Q: What does r2SCAN give for ZrVS₄ (zirconium vanadium sulfide) (space group P3̄m1, no. 164) ((0001) plane strained biaxially by +1%)?
A: The magnetic moment per atom is 0.2 μ_B/atom.

When Co (Fm-3m) is measured, the saturation moment per atom is 1.7 μB (fcc, approximate value).
Q: What does PBE give for fcc cobalt?
A: The magnetic moment per atom is 1.6 μ_B/atom.

Q: What does PBEsol give for Cu2Mn2AsSb (space group P4mm) (+2.4% uniaxial strain along [001], other dimensions held) (remark: not the ground state)?
A: The magnetic moment per atom is 1.2 μ_B/atom.

Task: estimate the PBE result for intermetallic LaTiPt₂ (space group Fm3̄m, no. 225) (remark: not the ground state; doubtful).
Answer: magnetic moment per atom 0.3 μ_B/atom

In experiments on unstrained Fe0.75Pt0.25 (alloy, Fm-3m), the saturation moment per atom is 2.02 μB (experiment).
Q: What does PBE give for L12 PtFe₃ (uniaxial [001] strain of -2%)?
A: The magnetic moment per atom is 2.0 μ_B/atom.

Q: What does r2SCAN give for Co5Pd3Si2Ge2 (space group Pmm2) (at 4.5 GPa)?
A: The magnetic moment per atom is 0.3 μ_B/atom.

Q: What does PBEsol give for intermetallic HfV (space group P6̄m2, no. 187) (at 5 GPa)?
A: The magnetic moment per atom is 0.5 μ_B/atom.

Task: estimate the optB88-vdW result for CaTi₄O₈ (calcium titanium oxide) (space group R3̄m, no. 166).
Answer: magnetic moment per atom 0.1 μ_B/atom

Task: estimate the PBE result for intermetallic PdNi₂ (space group Immm, no. 71).
Answer: magnetic moment per atom 0.6 μ_B/atom

Task: estimate the PBE+U result for Ca₆V₃FeO₁₂ (calcium vanadium iron oxide) (space group R32, no. 155).
Answer: magnetic moment per atom 0.4 μ_B/atom

Task: estimate the PBE+U result for LiV2O2F3 (space group Cc).
Answer: magnetic moment per atom 0.5 μ_B/atom

In the lab, MnFe2Ge (alloy, P63/mmc) shows a saturation moment per atom of 1.375 μB (saturation magnetization).
Task: estimate the PBE result for MnFe₂Ge (manganese iron germanide) (space group R3̄m, no. 166) (remark: doubtful).
Answer: magnetic moment per atom 0.0 μ_B/atom

Task: estimate the revPBE result for Fe2SeTe (space group P-6m2).
Answer: magnetic moment per atom 1.2 μ_B/atom

As measured, GeCrTe3 (R-3) has a saturation moment per atom of 0.6 μB (layered van der Waals honeycomb, single crystal, 2 K, isothermal magnetization).
Q: What does PBE+D3(BJ) give for GeCrTe₃ (space group R3̄, no. 148)?
A: The magnetic moment per atom is 0.6 μ_B/atom.

Q: What does SCAN give for FeCoB₂ (iron cobalt boride) (space group I4̄m2, no. 119) ((001) plane strained biaxially by -2.25%)?
A: The magnetic moment per atom is 0.5 μ_B/atom.

Q: What does PBE+U give for La2Tl2V3O10 (space group I4/mmm)?
A: The magnetic moment per atom is 0.2 μ_B/atom.

Task: estimate the PBE result for Fe6CoPt (space group P4/mmm).
Answer: magnetic moment per atom 2.3 μ_B/atom

Task: estimate the PBE result for CoSnS3 (space group R3c) (spins alternating (0001) planes).
Answer: magnetic moment per atom 0.0 μ_B/atom

Experimentally, Fe0.5Ni0.5 (alloy, Fm-3m) has a saturation moment per atom of 1.56 μB (single crystal, 300 K, disordered, volume magnetization).
Task: estimate the PBEsol result for tetrataenite (FeNi) (initial space group Cmmm).
Answer: magnetic moment per atom 1.6 μ_B/atom

Task: estimate the WC result for intermetallic FeAg (space group R3̄m, no. 166) ((101̄0) plane strained biaxially by +1.6%).
Answer: magnetic moment per atom 1.4 μ_B/atom

Task: estimate the PBEsol result for a 2D sheet of CoBrCl (+1.5% in-plane biaxial strain).
Answer: magnetic moment per atom 1.0 μ_B/atom

Task: estimate the LDA result for intermetallic MnCoNi₆ (space group P4/mmm, no. 123).
Answer: magnetic moment per atom 1.1 μ_B/atom

Task: estimate the SCAN result for Mn2TeSe (space group P3m1).
Answer: magnetic moment per atom 2.5 μ_B/atom

Q: What does PBE+U give for SrCo₂Sn₂O₈ (strontium cobalt tin oxide) (space group P1, no. 1)?
A: The magnetic moment per atom is 0.6 μ_B/atom.

Q: What does r2SCAN give for a 2D sheet of chromium oxybromide (CrOBr) (in the unit cell of CrOCl)?
A: The magnetic moment per atom is 1.0 μ_B/atom.

Task: estimate the PBEsol result for TiFeO₄ (titanium iron oxide) (space group C222, no. 21) (uniaxial [110] strain of +0.75%).
Answer: magnetic moment per atom 0.0 μ_B/atom

Q: What does PBEsol give for Mn2IrCo (space group C2/m) (+2% biaxial strain in the (001) plane) (remark: not the ground state; doubtful)?
A: The magnetic moment per atom is 0.4 μ_B/atom.

Task: estimate the PBEsol result for MnFeNi6 (space group P4/mmm) (+1.2% biaxial strain in the (110) plane).
Answer: magnetic moment per atom 1.2 μ_B/atom

Task: estimate the HSE06 result for nickel(II) sulfide (NiS) (space group P4₂/mmc, no. 131) (in the unit cell of PtS).
Answer: magnetic moment per atom 0.0 μ_B/atom

Task: estimate the PBE+rVV10L result for HfVSe₄ (hafnium vanadium selenide) (space group P4/mmm, no. 123).
Answer: magnetic moment per atom 0.3 μ_B/atom

Q: What does PBEsol give for CsCl-type TmCd (space group Pm-3m)?
A: The magnetic moment per atom is 0.6 μ_B/atom.

Q: What does r2SCAN give for pyrophanite (manganese titanate) (space group R3̄, no. 148) (remark: not the ground state)?
A: The magnetic moment per atom is 1.0 μ_B/atom.